Compound & Symmetry & Case & Theory & Calculated band gap [eV] & experiment \\
\hline
Cu$_3$Sb (tricopper antimonide) & Pmmn & on the lattice of Ni3Sb & PBEsol & 0.00 & - \\
TiO$_2$ (titanium dioxide) & P3$_2$21 & -2.4% biaxial strain in the (11-20) plane & HSE06 & 5.24 & unstrained TiO2 (anatase, I41/amd): band gap 3.2 eV \\
tetragonal hafnia & - & -1.6% biaxial strain in the (001) plane & GW (G0W0@PBE) & 6.34 & unstrained HfO2 (phase not stated): band gap 5.65 eV (300 K) \\
zinc-blende GeC & F-43m & - & GW (G0W0@LDA) & 2.49 & - \\
MgGe$_2$ZnO$_4$ & P3m1 & - & SCAN & 0.68 & - \\
Ge2SbInSe5 & P3m1 & - & HSE06 & 0.17 & - \\
GaAl$_2$As$_2$Sb & P3m1 & on the lattice of GaAl2P2Sb & LDA & 0.17 & - \\
SiGe & P63mc & - & PBE0@PBE & 1.45 & Si0.5Ge0.5 (alloy, amorphous): optical gap 1.45 eV (film, hydrogenated a-Si,Ge:H, about 50 at.% Ge, glow discharge, Tauc plot) \\
SrAl$_2$HfO$_6$ & P4/mmm & - & r²SCAN & 2.56 & - \\
GaBSb$_2$ & P$\bar{6}$m2 & - & r2SCAN+rVV10 & 0.00 & - \\
cubic aluminum phosphide & - & +1.12% shear strain between [110] and [001] & GW (G0W0@PBE) & 2.22 & unstrained AlP (F-43m): band gap 2.45 eV (300 K, indirect absorption edge) \\
Mg$_2$CdZn$_3$O$_6$ & R3 & - & HSE06 & 2.94 & - \\